compound & symmetry & system & method & remark & result & experiment \\
\hline
BaAl$_2$ZrO$_6$ & I$\bar{4}$2m & - & DFT (PBE) & - & theoretical E$_g$ 3.03 eV & - \\
Lu$_2$Pt$_8$GaSb & R3m & pressurized to 20 GPa & SCAN & doubtful: the average over energy may be far from the value at the Fermi level itself, and can even change the other way & DOS within ~0.4 eV of E$_F$ 0.397 states/eV per atom & - \\
Nb$_4$C$_3$Hf & P6$_3$/mmc & -3% (0001) biaxial strain & PET-OMAD-S (machine-learned potential) & - & strain energy 28.63 meV atom⁻¹; mean in-plane stress (negative in compression) -11.84 GPa & - \\
ZnCd$_2$Hg$_3$S$_3$Te$_3$ & Cm & +0.5% (001) biaxial strain & DFT (r2SCAN) & - & strain energy 0.384 meV atom⁻¹; mean in-plane stress (negative in compression) 0.419 GPa & - \\
Ga$_2$Al$_2$P$_3$Sb & Pm & - & DFT (r2SCAN) & without LO-TO splitting & maximum zone-center phonon frequency (no LO-TO splitting) 438 1/cm & - \\
CuIn2O4 & Fd-3m & - & DFT (PBE) & - & atomic volume 13.2 Å³ per atom & CuIn2O4 (I4/mmm): volume = 13.51 Å³/atom (diffraction) \\
KYS$_2$ & R$\bar{3}$m & - & CHGNet 0.3.0+D3(BJ) (machine-learned potential) & without LO-TO splitting & maximum zone-center phonon frequency (no LO-TO splitting) 242 1/cm & - \\
half-Heusler NiTiSb & - & - & DFT-LDA & - & DOS within ~0.2 eV of E$_F$ 1.037 states/eV per atom; average v$_F$ 2.565 10⁵ m/s & - \\
W$_3$Nb$_4$ & R3m & - & PET-OMat-S (machine-learned potential) & without LO-TO splitting & maximum zone-center phonon frequency (no LO-TO splitting) 213 1/cm & - \\
PdRu3 & Pm-3m & - & PBE+D3(BJ) & - & elastic stiffness coefficient c$_{44}$ 209.3 GPa; Poisson's ratio from the Hill-averaged bulk and shear moduli 0.254; polycrystalline P-wave velocity 6.527 km s⁻¹; transverse wave speed c$_T$ in a polycrystalline solid 3.746 km s⁻¹; elastic Debye temperature θ$_D$ 517.4 K & - \\
ordered GaSb$_{0.75}$P$_{0.25}$ & P$\bar{4}$3m & - & optB88-vdW & - & atomic volume 28.0 Å³ per atom & - \\
SnGe$_2$SiO$_8$ & Imm2 & - & rigid-ion Morse (force field) & - & softest optical mode frequency at q = 0 (negative if unstable) 117.9 1/cm & - \\
Ta2MoC3 & I4/mmm & -3% uniaxial strain along [100], other dimensions held & DFT (PBE) & - & DOS within ~0.2 eV of E$_F$ 0.374 states/eV per atom; strain energy 19.89 meV atom⁻¹; uniaxial stress (+ tensile, − compressive) -20.03 GPa & - \\
InBNSb & Cm & - & rev-vdW-DF2 & - & DOS within ~0.2 eV of E$_F$ 0.349 states/eV per atom; average v$_F$ 6.530 10⁵ m/s & - \\
VOTe & Pmn2$_1$ & - & DFT (r2SCAN) & doubtful: it includes the strain energy of another functional's geometry & ΔE$_f$ -1.44 eV per atom & - \\
SnSSe & C2/m & - & PBE+D3(BJ) & - & directionally averaged hole effective mass (harmonic mean) 0.749 mₑ & - \\
Pb$_2$CGe & P$\bar{6}$m2 & - & rev-vdW-DF2 & doubtful & average v$_F$ 4.711 10⁵ m/s & - \\
nickel (Ni) & Fm$\bar{3}$m & - & RPBE & - & DOS within ~0.2 eV of E$_F$ 1.535 states/eV per atom; average v$_F$ 3.034 10⁵ m/s; spin polarization near the Fermi level -78.59 %; highest spin magnetic moment among all atomic sites 0.673 Bohr magnetons & ordered moment = 0.6 μB (for Ni, reduced to saturation at 0 K) \\
ZrGe2N4 & R3m & - & PET-MAD-S 1.6 (machine-learned potential) & - & softest optical mode frequency at q = 0 (negative if unstable) 95.97 1/cm & - \\
carbon (C) & Fd$\bar{3}$m & +2.4% (001) biaxial strain & PET-MAD-S 1.6 (machine-learned potential) & without LO-TO splitting & maximum zone-center phonon frequency (no LO-TO splitting) 1245 1/cm & unstrained C (diamond, Fd-3m): highest zone-centre phonon = 1332 cm⁻¹ (single crystal, T2g, Raman) \\
ordered Sn$_{0.0625}$Ge$_{0.0625}$Si$_{0.875}$ & P$\bar{4}$2m & - & DFT (PBE) & - & atomic volume 21.4 Å³ per atom & - \\
TiSiC2 & P3m1 & - & DFT (PBE) & - & directionally averaged hole effective mass (harmonic mean) 1.479 mₑ & - \\
ordered Si$_{3.5}$Ge$_{1.5}$C$_2$ & Cm & - & DFT (PBE) & - & shortest center-to-vertex distance in the Si coordination polyhedron 1.904 angstrom; distance from Si to its farthest first-shell neighbor 2.029 angstrom & - \\
Al$_3$As$_2$Sb & I$\bar{4}$m2 & +2% (001) biaxial strain & DFT-LDA & - & strain energy 6.029 meV atom⁻¹; mean in-plane stress (negative in compression) 1.948 GPa & - \\
ordered GaTe$_{0.5}$Se$_{0.5}$ & R3m & -2.4% (0001) biaxial strain & DFT-LDA & - & strain energy 10.30 meV atom⁻¹; mean in-plane stress (negative in compression) -2.701 GPa & - \\
rubidium lead bromide (RbPbBr$_3$) & Pm$\bar{3}$m & pressurized to 2 GPa & DFT (PBE) & - & theoretical smallest valence-to-conduction band gap at the same k-point 0.919 eV & - \\
W$_3$RuN$_4$ & P3m1 & - & PET-OMat-S (machine-learned potential) & - & bulk modulus B 265 GPa & - \\
ordered MoSe$_{0.5}$S$_{1.5}$ & - & two-dimensional crystal, uniaxially strained by +0.8% along a shortest lattice vector & HSE06@PBE & - & theoretical smallest valence-to-conduction band gap at the same k-point 2.207 eV & - \\
Na$_3$Bi$_2$ & C2/c & ε_[100] = -1.2%, uniaxial & DFT (PBEsol) & - & distance from Na to its farthest first-shell neighbor 4.030 angstrom; average strain perpendicular to the loading direction 0.368 % & - \\
Ti$_4$ZnPbC$_2$ & P$\bar{6}$m2 & - & MACE-MPA-0 (machine-learned potential) & - & softest optical mode frequency at q = 0 (negative if unstable) 62.63 1/cm & - \\
copper gallium sulfide (CuGaS$_2$) & P4/mmm & - & DFT (PBE) & - & atomic volume 16.2 Å³ per atom & CuGaS2 (I-42d): volume = 18.75 Å³/atom (diffraction) \\
ordered W$_{0.5}$Mo$_{0.5}$O$_3$ & - & two-dimensional crystal, ε$_{biax}$ = -2% in plane & rVV10 & doubtful & ionisation energy 8.82 eV & - \\